Simulation summary

1. monoclinic YTaO₄ [C2/m, #12], -3% uniaxial strain along [100]: PET-OMAD-S (machine-learned potential) volume 15 Å³/atom; vs experimental value: unstrained YTaO4 (P2/c): volume 12.21 Å³/atom (diffraction)
2. monoclinic InGaAl₂Sb₄ [Cm, #8], +1% uniaxial strain along [001]: DFT-PBEsol lattice constant a 14.55 Å, lattice constant b 4.391 Å, lattice constant c 7.710 Å, density 4.967 g/cm³, mean distance to the nearest neighbour 2.671 Å, shortest distance from In to its first shell of neighbours 2.784 Å
3. orthorhombic ScPb₂AsO₆ [Imm2, #44]: DFT-PBE (remark: doubtful) hole mass (harmonic mean over directions) 0.569 m_e
4. trigonal HgMnS₂ [P3m1, #156], on the lattice of CdMnS2: DFT-PBE net moment 1.2 μB/atom
5. Tl₂O, two-dimensional crystal, +1.5% biaxial strain in its plane: PBE+SOC calculated band gap 1.0 eV
6. tetragonal CuIn₃As₂Se₂ [P-4m2, #115], -3% uniaxial strain along [110]: DFT-PBEsol volume 26 Å³/atom
7. orthorhombic Ag₅InSnSb [Pmm2, #25], -3% biaxial strain in the (001) plane: PW91 density of states within about 0.2 eV of the Fermi level 0.317 states/eV per atom, energy relative to the unstrained cell 2.254 meV/atom, mean in-plane stress, positive in tension -0.394 GPa
8. Mg3CO [Cmme], at 8 GPa: DFT-PBE volume 13 Å³/atom
9. hexagonal YScO₃ [P6₃/mmc, #194], +3% biaxial strain in the (0001) plane: DFT-PBE lattice constant a 3.689 Å, lattice constant c 12.03 Å, density 4.259 g/cm³, mean distance to the nearest neighbour 2.122 Å, shortest distance from Y to its first shell of neighbours 2.336 Å, longest distance from Y to its first shell of neighbours 2.336 Å; vs experimental value: unstrained YScO3 (perovskite, Pnma): density 4.931 g/cm³ (from unit-cell volume)
10. orthorhombic Fe₃Ni₃AlSb [Amm2, #38], -1.5% biaxial strain in the (001) plane: DFT-PBEsol volume 12 Å³/atom
11. TaSi [Cmmm]: DFT-PBEsol density 11.28 g/cm³, mean distance to the nearest neighbour 2.580 Å, lattice constant a 3.532 Å, lattice constant b 4.635 Å, lattice constant c 3.760 Å, mean distance from the Ta site to its 12 nearest neighbours 2.826 Å
12. elpasolite K2LiFeF6 [Fm-3m]: DFT (r2SCAN) net moment 0.0 μB/atom
13. trigonal MoReS₂Se₂ [P3m1, #156]: PET-OMat-S (machine-learned potential) (remark: doubtful: it includes the strain energy of another functional's geometry) energy of formation -0.5 eV/atom
14. orthorhombic Al₃As₂Sb [Imm2, #44], +1% uniaxial strain along [010]: MACE-MPA-0 (machine-learned potential) energy relative to the unstrained cell 0.658 meV/atom, uniaxial stress, positive in tension 0.832 GPa
15. Li3NbAs2Cl2 [Fmm2], at 3 GPa: DFT-PBEsol volume 17 Å³/atom
16. BaMnSb2 [I4/mmm]: PBE+U net moment 0.0 μB/atom
17. rhombohedral Sn₂Zr₂CGe₃ [R3m, #160]: DFT (r2SCAN) density 5.434 g/cm³, mean distance to the nearest neighbour 2.472 Å, lattice constant a 4.056 Å, lattice constant c 41.82 Å, mean distance from the Zr site to its 4 nearest neighbours 2.538 Å
18. rhombohedral CrTa₃N₄ [R-3m, #166]: MACE-MPA-0 (machine-learned potential) lowest optical phonon at the zone centre (negative if imaginary) -49.70 cm⁻¹
19. La2NiZnS6 [R-3]: PET-OMAD-S (machine-learned potential) lowest optical phonon at the zone centre (negative if imaginary) 53.78 cm⁻¹
20. wurtzite SiGe: hybrid DFT (HSE06) calculated band gap 1.0 eV; vs experimental value: Si0.5Ge0.5 (alloy, amorphous): optical gap 1.43 eV (film, hydrogenated a-Si,Ge:H, about 50 at.% Ge, magnetron sputtered, Tauc plot)
21. rhombohedral Mg₂TiGeO₆ [R3, #146], +1.6% uniaxial strain along [0001], other dimensions held: MACE-MPA-0 (machine-learned potential) energy relative to the unstrained cell 2.016 meV/atom, uniaxial stress, positive in tension 3.892 GPa
22. tetragonal LiAlI₄ [P-4m2, #115]: PBE0 calculated smallest direct gap 1.404 eV
23. tetragonal LaCo₂As₂ [I4/mmm, #139], on the lattice of LaCo2P2: DFT-PBE net moment 0.1 μB/atom; vs experimental value: unstrained LaCo2As2 (I4/mmm): saturation moment per atom 0.2 μB (single crystal, 2 K, magnetization against field)
24. monoclinic PbSe₂O₅ [P2₁/c, #14], -0.5% uniaxial strain along [010]: DFT (r2SCAN) lattice constant a 4.576 Å, lattice constant b 9.484 Å, lattice constant c 12.54 Å, density 5.811 g/cm³, mean distance to the nearest neighbour 1.800 Å, shortest distance from Se to its first shell of neighbours 1.670 Å; vs experimental value: PbSe2O5 (P21/c): a = 4.515 Å (295 K, diffraction structure determination, on the paper's own axes); unstrained PbSe2O5 (monoclinic): density 5.93 g/cm³ (X-ray diffraction)
25. rhombohedral InGaAl₂O₆ [R3, #146], -3.6% biaxial strain in the (0001) plane: HSE06@PBE calculated band gap 5.1 eV
26. GeSe, two-dimensional crystal, on the lattice of GeS: HSEsol calculated smallest direct gap 0.937 eV
27. trigonal Al₂PAs [P3m1, #156], +3% biaxial strain in the (0001) plane, other dimensions held: GW (G0W0@PBE) calculated smallest direct gap 2.128 eV
28. cubic RbNiF₃ [Pm-3m, #221]: DFT (LDA) energy of formation -2.3 eV/atom
29. trigonal Sc₂AlN₃ [P-3m1, #164], +0.8% uniaxial strain along [0001]: DFT-PBEsol lattice constant a 3.074 Å, lattice constant c 7.545 Å, density 4.274 g/cm³, mean distance to the nearest neighbour 2.159 Å, shortest distance from Al to its first shell of neighbours 2.106 Å, longest distance from Al to its first shell of neighbours 2.106 Å
30. WMoSSe3 [Cm], +3.6% shear strain between [010] and [100]: GW (G0W0@PBEsol) (remark: doubtful: the k-points may have missed a band edge, or a crossing of bands) calculated band gap 1.1 eV
31. AuHgSn8 [C222]: DFT-PBE lattice constant a 6.750 Å, lattice constant b 12.03 Å, lattice constant c 6.721 Å, density 8.200 g/cm³, mean distance to the nearest neighbour 2.931 Å
32. rhombohedral CuSnO₃ [R32, #155]: HSE06+D3(BJ) net moment 0.2 μB/atom